| compound | symmetry | system | functional | remark | volume [A^3/atom] | measured |
|---|---|---|---|---|---|---|
| Hf8Rh2AgAu | I4/mmm | -1% (110) biaxial strain | r2SCAN-L | - | 19.4 | - |
| Ni5Li | P4/mmm | - | DFT (PBEsol) | - | 10.7 | - |
| Mg2AgAlSe4 | I-42m | +1.6% (001) biaxial strain | PET-OMAD-S (machine-learned potential) | - | 25.3 | - |
| PdSe6Br2 | P-1 | - | rVV10 | - | 27.1 | - |
| CaLaPd | Cmcm | - | vdW-DF-cx | - | 30.0 | - |
| Mn5S4Se | Cm | - | r2SCAN meta-GGA | not the ground state | 23.2 | - |
| L12 PdCu3 | - | - | MEAM (force field) | - | 12.0 | volume 12.56 Å³/atom (diffraction) |
| cubic perovskite CsHgF3 | - | -3.6% (111) biaxial strain | DFT-LDA | - | 17.8 | unstrained CsHgF3 (Pm-3m): volume 19.09 Å³/atom (diffraction) |
| MgCuAl | Imma | - | r2SCAN-L | - | 15.5 | - |
| PtTe2 | Pnnm | - | r2SCAN meta-GGA | - | 26.0 | PtTe2 (P-3m1): volume 24.43 Å³/atom (diffraction) |
| Ti2VWN2 | P4mm | - | r2SCAN+SOC | - | 12.1 | - |
| wurtzite-derived Mg2PN3 | - | -1% (100) biaxial strain | r2SCAN meta-GGA | - | 10.6 | unstrained Mg2PN3 (Cmc21): volume 10.87 Å³/atom (diffraction) |
| B1 MgSe | - | +2.4% axial strain in the [001] direction | PET-OMAD-S (machine-learned potential) | - | 20.5 | - |
| GaAl3PAs3 | Pmm2 | - | HSE06 hybrid DFT | - | 22.3 | - |
| MgAl5 | P-6m2 | - | DFT (PBEsol) | - | 17.2 | - |
| Ca2La2O2S3 | C2/m | - | r2SCAN meta-GGA | - | 23.4 | - |
| PbSi3CGe3 | Amm2 | +0.75% (010) biaxial strain | DFT (PBEsol) | - | 18.9 | - |
| Zr4C2TeSe | P-6m2 | - | TPSS | - | 17.3 | - |
| α-Zn2V2O7 | C2/c | -1% uniaxial strain along [001] | DFT (PBEsol) | - | 13.2 | unstrained Zn2V2O7 (C2/m): volume 12.71 Å³/atom (diffraction) |
| InGa5PAs5 | P3m1 | - | DFT (PBEsol) | - | 23.1 | - |
| GeSi7C2 | R3m | - | r2SCAN meta-GGA | - | 16.4 | - |
| Y2Ni2Te | P-6m2 | - | DFT (PBEsol) | - | 21.5 | - |
| monoclinic HfO2 | P21/c | +3% uniaxial strain along [001] | DFT (PBEsol) | - | 11.5 | unstrained HfO2 (P21/c): volume 11.53 Å³/atom (diffraction) |
| InGa4P3Sb2 | R3m | -1.5% (0001) biaxial strain | r2SCAN50 | - | 23.4 | - |